{"compound": "ordered Hf0.5Ti0.5SSe", "space_group": "P2/m", "method": "rVV10", "atomic volume [Å3/atom]": 22.8}
{"compound": "InSe", "space_group": "R3m", "method": "PBE+D3(BJ)", "atomic volume [Å3/atom]": 29.0}
{"compound": "TaNbCN", "space_group": "Imm2", "method": "DFT (PBE)", "atomic volume [Å3/atom]": 11.2}
{"compound": "ordered K0.5Na0.5Pt2Se1.5S1.5", "space_group": "Cm", "method": "DFT (PBE)", "atomic volume [Å3/atom]": 24.2}
{"compound": "Cs2SiCl6", "space_group": "Fm-3m", "method": "DFT-LDA", "atomic volume [Å3/atom]": 26.6}
{"compound": "GaAs", "method": "DFT (r2SCAN)", "atomic volume [Å3/atom]": 22.7, "measured": "volume 22.59 Å³/atom (diffraction)"}
{"compound": "ordered Cd0.5Zn0.5Mo0.5W0.5O4", "space_group": "P2", "method": "PET-MAD-S 1.6 (machine-learned potential)", "atomic volume [Å3/atom]": 11.7}
{"compound": "rock-salt AlN", "method": "PBE+D3", "atomic volume [Å3/atom]": 8.3, "measured": "AlN (P63mc): volume 10.43 Å³/atom (diffraction)"}
{"compound": "ordered Cd0.5Zn0.5S0.5Se0.5", "space_group": "P3m1", "method": "Stillinger-Weber (force field)", "atomic volume [Å3/atom]": 23.6}
{"compound": "TaNbO4", "space_group": "Pmmm", "method": "DFT (PBEsol)", "atomic volume [Å3/atom]": 11.7}
{"compound": "ordered Ba0.5Sr0.5HfO3", "space_group": "Fm-3m", "method": "MACE-MPA-0 (machine-learned potential)", "atomic volume [Å3/atom]": 14.5}
{"compound": "ordered Hg0.4Zn0.6Te0.4S0.2Se0.4", "space_group": "Cm", "method": "Stillinger-Weber (force field)", "atomic volume [Å3/atom]": 26.1}
{"compound": "β-HgS", "space_group": "F-43m", "method": "DFT (PBE)", "atomic volume [Å3/atom]": 27.1, "measured": "volume 25.05 Å³/atom (diffraction)"}
{"compound": "SnGe2Si7C2", "space_group": "Cm", "method": "DFT (r2SCAN)", "atomic volume [Å3/atom]": 17.7}
{"compound": "LaLuO3", "space_group": "P3m1", "method": "DFT (PBE)", "atomic volume [Å3/atom]": 14.7}
{"compound": "GeSb2STe3", "space_group": "R3m", "method": "DFT-LDA", "atomic volume [Å3/atom]": 27.1}